Calculated properties

defect chalcopyrite mercury gallium selenide in I-4, on the r2SCAN+rVV10 structure by G₀W₀@r²SCAN, plus r²SCAN's shift by spin-orbit coupling → calculated VBM–CBM gap 2.00 eV [measured: band gap 1.95 eV]
triclinic potassium tetraborate in P-1 by PBE+D3 → calculated VBM–CBM gap 4.99 eV
wurtzite indium nitride in P63mc by optB88-vdW → calculated VBM–CBM gap 0.00 eV [measured: band gap 0.7 eV (300 K, direct)]
foordite tin niobate, on the r2SCAN structure by r²SCAN with spin-orbit coupling → calculated VBM–CBM gap 1.93 eV [measured: optical gap 2.3 eV (powder, diffuse reflectance)]
CsBiGeS4 in P21/c by r²SCAN0 → calculated VBM–CBM gap 3.80 eV [measured: CsBiGeS4 (monoclinic): band gap 2.28 eV]
CrGe2LiO6 pyroxene by HSE06+D3 → calculated VBM–CBM gap 4.96 eV
CdI2-type cobalt(II) iodide, on the r2SCAN+U+rVV10 structure by LC-ωPBE → calculated VBM–CBM gap 7.57 eV
cubic aluminum antimonide in F-43m by r²SCAN+rVV10, corrected for spin-orbit coupling → calculated VBM–CBM gap 1.23 eV [measured: band gap 1.58 eV (zincblende, 300 K)]
cubic iron disulfide, on the r2SCAN structure by mBJ → calculated VBM–CBM gap 1.46 eV
trigonal CaP2Zn2 in P-3m1, on the r2SCAN structure by QSGW → calculated VBM–CBM gap 1.98 eV
B1 lanthanum nitride by BEEF-vdW → calculated VBM–CBM gap 0.11 eV
BeTe in F-43m, on the r2SCAN structure by DD-r²SCANH with spin-orbit coupling → calculated VBM–CBM gap 2.75 eV [measured: band gap 2.8 eV (zinc blende, 300 K, indirect, optical reflection)]
chalcopyrite lithium indium telluride, on the r2SCAN+rVV10 structure by QSGW with the vertex → calculated VBM–CBM gap 2.85 eV [measured: band gap 1.5 eV (tetragonal, direct)]
spinel LiTi2O4 in Fd-3m by SCAN → calculated VBM–CBM gap 0.00 eV
high-temperature germanium disulfide by LDA → calculated VBM–CBM gap 2.17 eV [measured: GeS2 (amorphous): optical gap 3.15 eV]
orthorhombic zinc silicon nitride, on the r2SCAN structure by PBEsol with ACBN0's U's → calculated VBM–CBM gap 4.88 eV